Benchmark for CsC2N7O6 (P-1)

Volume
- calculated, r2SCAN: 14.78 Å³/atom
- expt.: 14.18 Å³/atom (100 K, diffraction)